Computed values

Formula; Symmetry; System; observed; Theory; Remark; Result
Gd₂Ir₂O₅S₂; I4/mmm, tetragonal; -; -; PBE+U; -; max. atomic spin moment ms 6.850 μ_B
AlCo₃F₁₂; Im-3m, cubic; -; -; DFT (r2SCAN); -; max. atomic spin moment ms 3.300 μ_B
Li4MnCo3O8; R-3m; -; -; DFT (r2SCAN); -; max. atomic spin moment ms 2.849 μ_B
AlBi₂FeO₆; R3, rhombohedral; -; -; DFT (r2SCAN); not the ground state; max. atomic spin moment ms 4.095 μ_B
CdMnSeTe; R3m, rhombohedral; AFM, alternating (10-11) planes; -; DFT (PBE); -; max. atomic spin moment ms 4.673 μ_B
NaVOH3; P-1; on the lattice of NaNbOH3; -; hybrid DFT (HSE06); -; max. atomic spin moment ms 0.782 μ_B
Gd2O3; P6/mmm; -; -; DFT (r2SCAN); -; max. atomic spin moment ms 6.758 μ_B
MnTe; P63/mmc; +1.5% biaxial strain in the (11-20) plane; unstrained MnTe (NiAs type, P63/mmc): ordered moment = 5 μB (for Mn); hybrid DFT (HSE06); -; max. atomic spin moment ms 4.336 μ_B
Ti3TaO8; Immm; -; -; DFT (PBE); -; max. atomic spin moment ms 0.269 μ_B
CuO₄Zn₃; C2/m, monoclinic; -1.5% (001) biaxial strain, out-of-plane dimension fixed; -; DFT (r2SCAN); -; max. atomic spin moment ms 0.648 μ_B
VO; I4/mmm; -; -; rSCAN; doubtful: the cell isn't fully relaxed; max. atomic spin moment ms 2.499 μ_B
CdNiO₂; R-3m, rhombohedral; -; -; DFT (LDA); -; max. atomic spin moment ms 1.432 μ_B
F₄HgMn; P-43m, cubic; -; -; DFT (PBEsol); -; max. atomic spin moment ms 4.229 μ_B
MnO₈Zn₆; Fm-3m, cubic; -; -; DFT (r2SCAN); -; max. atomic spin moment ms 2.562 μ_B
MoS₂Se₂V; P3m1, trigonal; -2.4% isotropic strain within the (0001) plane; -; PBE+D3(BJ); -; "max. atomic spin moment ms 0.670 μ_B; ΔE vs. the undeformed cell 15.58 meV per atom; mean in-plane stress (negative in compression) -5.825 GPa"
EuCo3Ag2; P6/mmm; -; -; DFT (PBEsol); -; max. atomic spin moment ms 6.351 μ_B
FeH₂O₂; -; isolated sheet, under an in-plane biaxial strain of -0.5%; -; DFT (PBEsol); -; "max. atomic spin moment ms 3.605 μ_B; ΔE vs. the undeformed cell 0.328 meV per atom; average in-plane stress σ2D (+ tensile, − compressive) -0.321 N/m"
LiMnO₄P; I-4, tetragonal; -; LiMnO4P (Pnma): ordered moment = 4.29 μB (for Mn); mBJ; -; max. atomic spin moment ms 4.632 μ_B
NbO₄V; Pmma, orthorhombic; FM state; -; PBE+U; -; max. atomic spin moment ms 1.719 μ_B
Ba₂LaO₆Ru; P-1, triclinic; -; ordered moment = 1.96 μB (powder, for Ru, neutron diffraction); DFT (LDA); -; max. atomic spin moment ms 1.867 μ_B
calcite-type BCrO₃; -; -; -; DFT (LDA); -; max. atomic spin moment ms 3.003 μ_B
Ba2NiAs2O8; C2/m; -; -; PBE+U; -; max. atomic spin moment ms 1.800 μ_B
NiO₈Ta₂Zr; P2, monoclinic; -; -; DFT (r2SCAN); -; max. atomic spin moment ms 1.710 μ_B
FeCl2; C2/m; -; FeCl2 (hexagonal, R-3m): ordered moment = 4.4 μB (for Fe, neutron diffraction); WC; not the ground state; max. atomic spin moment ms 3.464 μ_B